| crystal | symmetry | case | method | remark | result | measured |
|---|---|---|---|---|---|---|
| Cu4NH | P-43m, cubic | under biaxial strain of -1.2% in the (001) plane | PET-OMat-S (machine-learned potential) | - | energy relative to the unstrained cell 0.092 meV/atom; mean in-plane stress, positive in tension -0.212 GPa | - |
| LiVF3 | R-3 | +1% biaxial strain in the (0001) plane | mBJ | - | net moment 0.0 μB/atom | - |
| KGaCl2Br2 | C2/m, monoclinic | - | rev-vdW-DF2 | - | density 3.470 g/cm³; mean distance to the nearest neighbour 2.585 Å; lattice constant a 11.59 Å; lattice constant b 3.774 Å; lattice constant c 7.955 Å; β of the conventional cell 110.9 ° | - |
| TiMoTe4 | P-6m2, hexagonal | +2% strain applied along the [1-100] axis | rev-vdW-DF2 | - | mean transverse strain -0.515 % | - |
| Ta5NbC6 | C2/m, monoclinic | +0.8% strain applied along the [100] axis | DFT (r2SCAN) | - | longest distance from C to its first shell of neighbours 2.260 Å; mean transverse strain -0.201 % | - |
| LiAlPtSn | F-43m | - | MACE-MPA-0 (machine-learned potential) | without LO-TO splitting | top optical phonon 308 cm-1 | - |
| MgCd2ZnO4 | P3m1 | - | DFT-PBE | - | calculated band gap 0.2 eV | - |
| YGaN2 | P3m1, trigonal | - | PET-MAD-S 1.6 (machine-learned potential) | - | volume 15 Å³/atom | - |
| manganese monoselenide | R-3m, rhombohedral | - | DFT-PBE | - | volume 20 Å³/atom | MnSe (P63mc): volume = 24.70 Å³/atom (diffraction) |
| ThCr2Si2-type BaNi2As2 | - | P = 3 GPa | DFT-PBE | - | lattice constant a 4.114 Å; lattice constant c 11.60 Å; density 6.842 g/cm³; mean distance to the nearest neighbour 2.562 Å; shortest distance from As to its first shell of neighbours 2.352 Å; longest distance from As to its first shell of neighbours 2.352 Å | BaNi2As2 (I4/mmm) at ambient pressure: a = 4.144, c = 11.656 Å (single crystal, 250 K, single-crystal X-ray diffraction) |
| Sn3CuO4 | P4mm, tetragonal | - | DFT (LDA) | doubtful | energy of formation -1.3 eV/atom | - |
| ditantalum pentoxide | Pmmn, orthorhombic | - | DFT-PBEsol | doubtful: it includes the strain energy of another functional's geometry | energy of formation -2.8 eV/atom | Ta2O5 (phase not stated): formation enthalpy = -486 kcal/mol (298 K) |
| CaPbTe2 | P4/mmm, tetragonal | under biaxial strain of +1.6% in the (001) plane | DFT-PBE | - | strain normal to the (001) plane -0.365 % | - |
| Sc2AlN3 | P-3m1, trigonal | - | DFT-PBE | - | volume 11 Å³/atom | - |
| Ga2AlPAs2 | P3m1, trigonal | - | MACE-MPA-0 (machine-learned potential) | - | shear modulus (Hill average) 37.56 GPa; Young's modulus (Hill average) 96.69 GPa; elastic constant C11 134.0 GPa; elastic constant C12 52.75 GPa; elastic constant C13 41.29 GPa; elastic constant C33 142.2 GPa | - |
| SnSiO4 | P-421m | on the lattice of SnGeO4 | DFT (r2SCAN) | - | elastic Debye temperature 638.0 K | - |
| SnGeSe2 | Cm, monoclinic | - | PET-OMat-S (machine-learned potential) | - | volume 26 Å³/atom | - |
| Ga6P3As2Sb | Cm, monoclinic | - | DFT-PBEsol | - | calculated band gap 0.3 eV | - |
| Hf2ZrNbO8 | Pmm2, orthorhombic | -1.5% strain applied along the [100] axis | DFT-PBE | - | energy relative to the unstrained cell 1.957 meV/atom; uniaxial stress, positive in tension -3.638 GPa | - |
| GeBiSbTe4 | - | sheet, -1% biaxial strain in its plane | hybrid DFT (HSE06) | - | calculated band gap 0.6 eV | - |
| Cu2NiSb | Fm-3m | - | r2SCAN+rVV10 | - | volume 14 Å³/atom | - |
| Ta5NbRu6 | C2/m, monoclinic | - | rSCAN | doubtful: it includes the strain energy of another functional's geometry | energy of formation -0.3 eV/atom | - |
| Li2Pd | R3m, rhombohedral | - | PET-OMAD-S (machine-learned potential) | - | volume 15 Å³/atom | Li2Pd (P6/mmm): volume = 14.09 Å³/atom (diffraction) |
| InGa3As4 | Pm | - | DFT-PBE | - | mean distance from the As site to its 4 nearest neighbours 2.541 Å | - |
| L12 LuAl3 | Pm-3m, cubic | - | DFT-PBEsol | - | density 5.885 g/cm³; mean distance to the nearest neighbour 2.945 Å; lattice constant a 4.164 Å; mean distance from the Al site to its 12 nearest neighbours 2.945 Å | a = 4.187 Å (powder) |
| BaWSb2 | I4/mmm, tetragonal | - | DFT-PBE | doubtful: it includes the strain energy of another functional's geometry | energy of formation -0.2 eV/atom | - |
| Rh2MnSi | Fm-3m, cubic | - | DFT-PBEsol | - | elastic constant C12 232.5 GPa; elastic constant C44 97.19 GPa; largest spin moment on one atom 3.597 μB; Poisson's ratio (Hill average) 0.421 | - |
| LuInGa2O6 | R3, rhombohedral | - | MACE-MPA-0 (machine-learned potential) | without LO-TO splitting | top optical phonon 609 cm-1 | - |
| CuSnPbBr6 | P312, trigonal | P = 8 GPa | DFT-PBEsol | - | lattice constant a 6.528 Å; lattice constant c 6.054 Å; density 6.457 g/cm³; mean distance to the nearest neighbour 2.537 Å; mean distance from the Cu site to its 6 nearest neighbours 2.460 Å | - |
| tungsten(IV) sulfide | - | 2D form, isotropic in-plane strain of +0.75% | hybrid DFT (HSE06) | doubtful: the step to a band edge, which was taken from another method's bands, may not hold here | calculated band gap 2.2 eV | - |
| Bi2FeAlO6 | C2/m | at 2 GPa | AM05 | - | volume 11 Å³/atom | - |
| alpha-trisilicon tetranitride | - | -3% strain applied along the [1-100] axis | SevenNet-0 (machine-learned potential) | - | energy relative to the unstrained cell 9.627 meV/atom; uniaxial stress, positive in tension -9.423 GPa | - |